Calculated properties

Within PET-OMAD-S (machine-learned potential), cubic Laves phase LaAl2 (at 4.5 GPa) (remark: without LO-TO splitting) is found to have a highest zone-center phonon frequency of 349 cm⁻¹. Within PBE0, a 2D form of GeBiInTe4 (in-plane ε_xx = ε_yy = -1%) is found to have a calculated smallest direct gap of 1.679 eV. TiSiC2 (space group No. 186) was studied in r2SCAN meta-GGA, where its formation energy equals -0.21 eV per atom. Mo4Se3Te5 (space group No. 6) (at 2 GPa) was studied in rev-vdW-DF2 (remark: doubtful: the average over energy may be far from the value at the Fermi level itself, and can even change the other way), where its density of states within about 0.4 eV of the Fermi level equals 0.347 states/eV per atom. Within DFT (PBE), Sr (space group Fm-3m) is found to have a volume of 54.8 Å³ per atom. Measurements on it find a volume of 56.32 Å³/atom (diffraction). Within DFT-LDA, Ga3PAs2 (space group No. 156) is found to have a mean electron effective mass of 0.04 electron masses. barium strontium titanium oxide (BaSrTi2O6) (space group No. 107) (shear strain of +3% between the [001] and [100] directions) was studied in mBJ (remark: doubtful), where its hole mass (harmonic mean over directions) equals 1.502 m_e. A sheet of Bi2Te3 was studied in DFT (PBE), where its ionization potential equals 5.45 eV. Within DFT (PBE), GaAlNP (space group No. 160) (remark: without LO-TO splitting) is found to have a highest zone-center phonon frequency of 653 cm⁻¹. Within PET-MAD-S 1.6+D3(BJ) (machine-learned potential), W4S5Se3 (space group P3m1) (-1.5% biaxial strain in the (0001) plane) is found to have a volume of 18.5 Å³ per atom. Within DFT (PBEsol), CdGeP2 (space group No. 160) (at 12 GPa) is found to have a density of states within about 0.2 eV of the Fermi level of 0.281 states/eV per atom and a mean Fermi velocity of 4.230 10⁵ m/s. Within SevenNet-0+D3(BJ) (machine-learned potential), WSSe (space group No. 187) ((0001)-plane biaxial strain: -2%) is found to have a volume of 18.3 Å³ per atom.